First-principles data

compound, symmetry, case, experiment, method, remark, result
CSe2, "Pbcn, no. 60", -, -, evGW0@r²SCAN, -, calculated smallest direct gap 4.944 eV
In4Ga3N2As5, "R3m, no. 160", -, -, HSE06, -, calculated band gap 0.0 eV
Mg3RuPd2Ge3, "P-62m, no. 189", -, -, HSE06, doubtful: it includes the strain energy of another functional's geometry, formation energy -0.5 eV/atom
ScNi2Cd, "Fm-3m, no. 225", -, -, PBEsol, -, formation energy -0.3 eV/atom
Pb5HgS3Te3, "P3m1, no. 156", -, -, GW (G0W0@r²SCAN), -, onset of strong absorption (10 per μm) 1.281 eV; reflectance at 589 nm 50.67 %; refractive index at 589 nm 5.046; extinction coefficient at 589 nm 2.090; refractive index at 193 nm 1.204; extinction coefficient at 193 nm 1.570
Pb2FeMoO6, "P4/mmm, no. 123", -, -, PBEsol, -, volume 12 Å³/atom
H8NC3Cl, "P21/c, no. 14", uniaxial [010] strain of +2.4%, "unstrained H8NC3Cl (P21/c): volume 9.42 Å³/atom (296 K, diffraction)", r²SCAN+D3(BJ)-ATM, -, volume 9 Å³/atom
LaHfP2, "R-3m, no. 166", -, -, PBEsol, -, lowest optical phonon at the zone centre (negative if imaginary) 108.3 cm⁻¹
Mg3Cd2ZnSe6, "P3m1, no. 156", -, -, PBEsol, -, elastic Debye temperature 211.6 K
inverse perovskite Sc3InN, -, -, volume 17.60 Å³/atom (diffraction), LDA, -, volume 17 Å³/atom
CsRbH2, "P4/mmm, no. 123", -, -, PBEsol, -, hole mass (harmonic mean over directions) 0.407 m_e; shear modulus (Hill average) 11.05 GPa; Young's modulus (Hill average) 26.66 GPa; elastic constant C11 48.78 GPa; elastic constant C12 -1.84 GPa
NbMoCo, P1, -, -, vdW-DF3-opt1, -, density of states within about 0.4 eV of the Fermi level 1.062 states/eV per atom